Computed values

NbSi3CGe3 (R3m) / GFN1-xTB (tight binding) (remark: without LO-TO splitting) / highest phonon wavenumber at q = 0 (without LO–TO splitting) 682 1/cm
GeSiCSn (R3m) / DFT (LDA) / enthalpy of formation 0.23 eV per atom
SnO2 (P3121) / DFT (PBE) / D_calc 4.520 g/cm³ / mean nearest-neighbour distance 1.968 angstrom / length of lattice vector a 5.482 angstrom / lattice parameter c 6.383 angstrom / shortest Sn–X distance (X any atom) 1.968 angstrom; vs measured: SnO2 (cassiterite, P42/mnm): density = 6.99 g/cm³ (pure material)
NbTi₂CN₂ (P3̄m1, no. 164), -4.5% biaxial strain in the (0001) plane / DFT (r2SCAN) (remark: doubtful: the k-mesh, or the interpolation on it, may be too coarse) / electronic DOS in a window of about ±0.2 eV centered on the Fermi energy 0.359 states/eV per atom
Hf₂GeSiO₈ (I4̄, no. 82), -1.5% biaxial strain in the (110) plane / HSE06@PBE / theoretical minimum vertical band gap 6.545 eV
SnGe (Imm2, no. 44), +2% uniaxial strain along [010] / vdW-DF-cx / electronic DOS in a window of about ±0.2 eV centered on the Fermi energy 0.104 states/eV per atom / strain energy per atom 2.458 meV per atom / tension-positive uniaxial stress 1.307 GPa
ZnCd₂MgTe₄ (Pm, no. 6), at 3 GPa / PET-OMAD-S (machine-learned potential) / cell volume per atom 30.4 Å3/atom
AsSbSTe₂ (R3m, no. 160), at 1 GPa / DFT (LDA) / cell volume per atom 25.1 Å3/atom
HfAlC2 (P4/mmm) / PET-OMAD-S (machine-learned potential) / lowest zone-center optical phonon frequency (negative if imaginary) 174.1 1/cm
Ir2PtNiSi4 (Pm), -1.2% biaxial strain in the (100) plane / SevenNet-0 (machine-learned potential) / strain energy per atom 2.842 meV per atom / mean in-plane stress σ_∥ (positive = tensile) -2.734 GPa
bismuth monotelluride (R3̄m, no. 166), -1% biaxial strain in the (0001) plane / MACE-MPA-0 (machine-learned potential) (remark: doubtful: it relaxed to a cell whose proportions differ from the given one's by over 8%) / strain energy per atom 0.104 meV per atom / mean in-plane stress σ_∥ (positive = tensile) -0.039 GPa
NbSnHf₂O₈ (Amm2, no. 38) / PET-OMat-S (machine-learned potential) / lowest zone-center optical phonon frequency (negative if imaginary) -47.07 1/cm
AlGa₂InSb₄ (Pmm2, no. 25), -1.5% biaxial strain in the (100) plane / PW91 / theoretical minimum vertical band gap 0.247 eV
NiCo₂TiSi₂ (Pmc2₁, no. 26) / DFT (PBE) (remark: doubtful: it includes the strain energy of another functional's geometry) / enthalpy of formation -0.45 eV per atom
CdGaCu (Pmmm, no. 47), -1.5% biaxial strain in the (001) plane / DFT (PBEsol) / cell volume per atom 17.2 Å3/atom
MoV3O8 (C2/m), -1.5% biaxial strain in the (001) plane / hybrid DFT (HSE06) / maximum spin magnetic moment on a single atom 1.335 Bohr magnetons
NbVC (P3m1, no. 156) / WC / cell volume per atom 12.3 Å3/atom
Al2SSe2 (P3m1), at 3 GPa / r2SCAN+rVV10 / cell volume per atom 19.4 Å3/atom
Ta₂AgNaO₆ (R3, no. 146) / MACE-MPA-0 (machine-learned potential) / enthalpy of formation -2.49 eV per atom
TiWO5 (Pmn21), -1.2% biaxial strain in the (001) plane / DFT (r2SCAN) / cell volume per atom 13.0 Å3/atom
Ni₅Pt (P3̄m1, no. 164) / DFT (PBEsol) / enthalpy of formation 0.05 eV per atom
HfWO5 (C2) / MACE-MPA-0 (machine-learned potential) / bulk modulus 121 GPa
Ga₂SeS (P3m1, no. 156), +2% uniaxial strain along [1-100] / HSE06@PBE / theoretical band gap 1.67 eV
copper gallium disulfide (P3m1, no. 156), -4.5% biaxial strain in the (0001) plane / DFT (PBE) / mean in-plane stress σ_∥ (positive = tensile) -6.730 GPa
BaAl2ZrO6 (R32), at 8 GPa / HSE06@PBE / theoretical minimum vertical band gap 5.051 eV
rock-salt tin(II) sulfide (Fm3̄m, no. 225) / DFT (PBE) / bulk modulus 56 GPa; vs measured: SnS (Pnma): bulk modulus = 36.6 GPa (synchrotron powder XRD under pressure)
NbVSe₄ (Cmmm, no. 65), -2% biaxial strain in the (001) plane / CHGNet 0.3.0 (machine-learned potential) / cell volume per atom 22.5 Å3/atom
tetragonal Ru₂Ge₃, +1.5% biaxial strain in the (001) plane / PW91 (remark: doubtful: the gap is so narrow that the bands may be inverted) / harmonic mean of the directional hole effective masses 0.310 m_e
SnGe₂SeTe₂ (P3̄m1, no. 164) / DFT (r2SCAN) / enthalpy of formation -0.11 eV per atom
AlIn₂N₃ (I4̄m2, no. 119) / DFT (PBE) / theoretical band gap 0.41 eV
InAuO₂ (R3̄m, no. 166), -1% uniaxial strain along [11-20] / DFT (PBEsol) / cell volume per atom 14.6 Å3/atom
MgPt2 (Fd-3m) / DFT (PBEsol) (remark: doubtful) / electronic DOS in a window of about ±0.2 eV centered on the Fermi energy 0.701 states/eV per atom